First-principles data

KAuSe2 (Pmmm) by r²SCAN -> formation energy from the elements -0.7 eV atom⁻¹
manganese metasilicate (MnSiO3) (Cc, no. 9) by r²SCAN -> total magnetic moment per atom 0.0 μB/atom
yttrium calcium oxyborate (Ca4YO(BO3)3) (Cm, no. 8) by r²SCAN -> calculated energy gap 5.1 eV
LiPrNiSn (F-43m, no. 216) by r²SCAN (remark: 4f moments left out) -> total magnetic moment per atom 0.0 μB/atom
magnesium heptaboride (MgB7) (Cmmm, no. 65) by GGA-PBE -> V/N 8 Å^3/atom [lab value: MgB7 (Imma): volume = 7.95 Å³/atom (293 K, diffraction)]
BaGaSb (Cmcm, no. 63) by GGA-PBE -> V/N 36 Å^3/atom
FeScF6 (R-3, no. 148) by r²SCAN -> calculated energy gap 3.1 eV
Si5Te8I2Br2 (P1) by r²SCAN+D4 -> total magnetic moment per atom 0.0 μB/atom
magnesium indium selenide (MgIn2Se4) (I-42m, no. 121) by r²SCAN -> optical dielectric constant 6.07
vanadium(II) chloride (VCl2) (Pbcn, no. 60) by r²SCAN -> total magnetic moment per atom 0.0 μB/atom
manganese disulfide (MnS2) (P-3m1, no. 164) by r²SCAN+rVV10 -> energy of antiparallel relative to parallel spins with identical cell and atomic positions 0.0 meV per magnetic atom, change in ferromagnetic stabilization energy per 1% increase in volume 0.01 meV per magnetic atom, relative volume difference between parallel and antiparallel spin alignments (parallel minus antiparallel) 0.01 %, ratio of local moment magnitudes in the ferromagnetic state to those in the antiferromagnetic state 1.00, magnitude of the shift in the ferromagnetic stabilization energy relative to antiparallel order for a 1% larger cell volume 0.01 meV per magnetic atom, absolute volumetric strain at which the two magnetic states would have equal energy 4.0 %
MnO(SO4) (C2/c, no. 15) by r²SCAN+rVV10 -> formation energy from the elements -1.6 eV atom⁻¹
Fe5Co2Si (Fm-3m) by r²SCAN -> formation energy from the elements -0.2 eV atom⁻¹
RuMo2Se4 (P-1), no spin by r²SCAN -> formation energy from the elements -0.7 eV atom⁻¹
CsRb2NaBr4 (Pmm2, no. 25) by r²SCAN+rVV10 -> V/N 39 Å^3/atom
Pd3Pt3Sn2Si (P-62m, no. 189) by r²SCAN -> formation energy from the elements -0.6 eV atom⁻¹
V3Cr2Al2C3 (R-3m, no. 166), spin-paired calculation by r²SCAN -> V/N 11 Å^3/atom
SrLaCrO4 (I4mm, no. 107) by r²SCAN+U -> maximum local magnetic moment 2.33 μ_B, μ0M 0.00 T, energy of the lowest non-ferromagnetic order relative to the ferromagnetic state -86.3 meV per magnetic atom [lab value: SrLaCrO4 (tetragonal K2NiF4-type layered perovskite, I4/mmm): ordered moment = 2.25 μB (single crystal, for Cr, 4 K, single-crystal neutron diffraction)]
Li8Bi2O7 (Cm, no. 8) by HSE -> calculated energy gap 3.9 eV
Sc4Pt7Ga6 (Im-3m) by PBEsol, Reuss's bound at 300 K -> Reuss lower bound on the bulk modulus at T = 300 K from GGA-PBEsol 155 GPa
cubic antiperovskite Ca3PN by r²SCAN -> ρ_calc 2.64 g/cm3, formation energy with respect to competing phases 28 meV per atom, crystal binding energy relative to isolated atoms 4.10 eV atom⁻¹
KRhTe2 (R3m) by r²SCAN -> formation energy from the elements -0.7 eV atom⁻¹
Si3I6Cl2 (C2, no. 5) by rev-vdW-DF2 -> formation energy from the elements -0.4 eV atom⁻¹
UNb5B4 (P4/m, no. 83) by GGA-PBE -> ρ_calc 9.37 g/cm3, formation energy with respect to competing phases 255 meV per atom, crystal binding energy relative to isolated atoms 7.02 eV atom⁻¹, total DOS at the Fermi energy 0.64 per eV per atom
molybdenum pentachloride (MoCl5) (Pnna, no. 52) by r²SCAN+U+rVV10 -> total magnetic moment per atom 0.0 μB/atom
CuAs2O6 (P-31m) by GGA-PBEsol -> ρ_calc 5.78 g/cm3, total DOS at the Fermi energy 0.30 per eV per atom
Rb2AuICl3 (Cmmm, no. 65) by r²SCAN+rVV10 -> ρ_calc 4.38 g/cm3, formation energy with respect to competing phases 56 meV per atom, crystal binding energy relative to isolated atoms 2.93 eV atom⁻¹
HfNbIr3Zn (P4/nmm) by r²SCAN -> ρ_calc 16.24 g/cm3, formation energy with respect to competing phases 1 meV per atom, crystal binding energy relative to isolated atoms 6.67 eV atom⁻¹, total DOS at the Fermi energy 0.42 per eV per atom
La5Pb3I (P63/mcm, no. 193) by r²SCAN -> calculated energy gap 0.0 eV
KNd(SO4)2 (P-1, no. 2) by r²SCAN+rVV10 -> incompressibility 58 GPa
Cs2ThSe3 (Cmcm, no. 63) by r²SCAN+rVV10 -> ρ_calc 4.82 g/cm3, crystal binding energy relative to isolated atoms 4.40 eV atom⁻¹
potassium beryllium phosphate (KBePO4) (Pna21, no. 33) by r²SCAN -> formation energy from the elements -2.7 eV atom⁻¹